cubic perovskite PbSnO3, input space group Pmmm, No. 47; GW (G₀W₀@PBE); calculated E_g^dir 3.313 eV; vs experimental value: PbSnO3 (Fd-3m): band gap = 2.8 eV (powder, UV-vis diffuse reflectance)
V2PtNiSi2 in R3m; SCAN; magnetization M 0.33 μB/atom
CuBi2LaSe5 in P3m1; PBE (remark: doubtful: it includes the strain energy of another functional's geometry); E_f -0.70 eV per atom
Gd2CuO4 in I4/mmm; WC; magnetization M 2.00 μB/atom